Calculated properties

NaAlSe2 (I-42d) | r²SCAN+rVV10 | formation enthalpy: -1.22 eV atom⁻¹
monoclinic Au1 Ge2 Sr2 (#12) | r2SCAN | formation enthalpy: -0.74 eV atom⁻¹
Ba16Ti7SiSe32 (Cm) | HSEsol | formation enthalpy: -1.88 eV atom⁻¹
orthorhombic As1 Ca1 Li1 (#62) | r²SCAN+rVV10 | formation enthalpy: -1.24 eV atom⁻¹
tetragonal O4 Pb1 Ti1 (#109) | r2SCAN | formation enthalpy: -2.07 eV atom⁻¹
rhombohedral Co3 Ni1 S5 Sb3 (#146) | r2SCAN | formation enthalpy: -0.32 eV atom⁻¹
orthorhombic Mg2 S2 Se1 Zn1 (#36) | r²SCAN+rVV10 | formation enthalpy: -1.36 eV atom⁻¹
orthorhombic potassium chlorate(VII) | r²SCAN+rVV10 | formation enthalpy: -0.80 eV atom⁻¹ [lab value: formation enthalpy -432.8 kJ/mol (298.15 K, evaluated thermochemical table)]
Mg2Pb2As3P (C2) | r²SCAN+rVV10 | formation enthalpy: -0.23 eV atom⁻¹
orthorhombic Ce1 Cs2 O3 (#36) | HSE06+D3 | formation enthalpy: -2.44 eV atom⁻¹
Ta4Nb4Mo (I4/mmm) | r2SCAN | formation enthalpy: -0.05 eV atom⁻¹
triclinic Ag7 Ga8 K1 S8 Te8 (#1) | HSEsol | formation enthalpy: -0.51 eV atom⁻¹